Computed values

[DFT-LDA] tetragonal MnFeAgAl3 (space group No. 139): theoretical band gap = 0.00 eV
[DFT (PBEsol)] NbW2Mo9 (space group Immm), -0.75% biaxial strain in the (010) plane: lowest optical phonon at the zone centre (negative if imaginary) = 138.4 cm⁻¹
[r2SCAN meta-GGA] open-framework Si (Si24), +1% (010) biaxial strain, out-of-plane dimension fixed: lowest optical phonon at the zone centre (negative if imaginary) = 62.03 cm⁻¹
[DFT (PBEsol)] monoclinic InGaBAlP4 (space group No. 6), ε_[001] = -2.4%, uniaxial: energy relative to the unstrained cell = 4.982 meV/atom, uniaxial stress, positive in tension = -3.443 GPa
[HSE06+D3] rhombohedral Zr3SeS5 (space group No. 146), biaxially strained by +0.5% in the (0001) plane: lattice constant a = 6.401 Å, lattice constant c = 18.18 Å, density = 3.960 g/cm³, mean distance to the nearest neighbour = 2.572 Å, shortest distance from S to its first shell of neighbours = 2.557 Å, longest distance from S to its first shell of neighbours = 2.561 Å
[r2SCAN meta-GGA] orthorhombic Mn3FeNi2Al6 (space group No. 65) (remark: doubtful): bulk modulus = 111 GPa
[MS1] trigonal Y3Te2Se (space group No. 164): formation energy = -1.53 eV per atom
[r2SCAN meta-GGA] orthorhombic BaScAuTe3 (space group No. 63): formation energy = -1.32 eV per atom
[DFT (PBEsol)] MgZnIn (space group F-43m), on the lattice of MgAuIn: resistivity at 300 K = 6.8 μΩ cm
[PET-MAD-S 1.6 (machine-learned potential)] rhombohedral CuAuSn (space group No. 166): lowest optical phonon at the zone centre (negative if imaginary) = 32.88 cm⁻¹
[r2SCAN meta-GGA] orthorhombic HfNb5Pd2 (space group No. 71), biaxially strained by +1% in the (100) plane: volume = 17.6 Å³ per atom
[SOGGA] MgPdInSn (space group P3m1): volume = 22.3 Å³ per atom
[r2SCANh] rhombohedral RbLaS2 (space group No. 160), at the lattice parameters of CsLaS2: theoretical band gap = 3.72 eV [observed: RbLaS2 (R-3m): band gap 3.84 eV (doped, band edge in photoluminescence excitation)]
[DFT (PBEsol)] trigonal BaNaMg2In2 (space group No. 164): volume = 29.6 Å³ per atom
[MACE-MPA-0 (machine-learned potential)] rhombohedral CaLa2SiO6 (space group No. 148): shear modulus (Hill average) = 50.09 GPa, Young's modulus (Hill average) = 134.3 GPa, elastic constant C11 = 224.1 GPa, elastic constant C12 = 89.79 GPa, elastic constant C13 = 94.76 GPa, elastic constant C33 = 261.3 GPa
[r2SCAN meta-GGA] tetragonal Ta8Ir (space group No. 139), at the lattice parameters of V8Ir: lowest optical phonon at the zone centre (negative if imaginary) = 136.1 cm⁻¹